orthorhombic NiIrTaTe₂(001) surface in No. 62, ISPIN = 1 by r²SCAN+rVV10 => vacuum work function 4.37 eV
orthorhombic InSn₃Sb(110) surface in No. 74 by r²SCAN+rVV10 (remark: perhaps lowered by a distortion) => surface formation energy 0.62 J m⁻²
tetragonal LiBe₂BO₄ in No. 82 by DFT-r2SCAN => rigidity modulus 140 GPa, Young's modulus 344 GPa
cubic TeO₃ in No. 227 by DFT-r2SCAN => calculated E_gap 1.09 eV [measured: TeO3 (VF3-type rhombohedral (phase I, beta-TeO3), R-3c): band gap = 3.25 eV (powder)]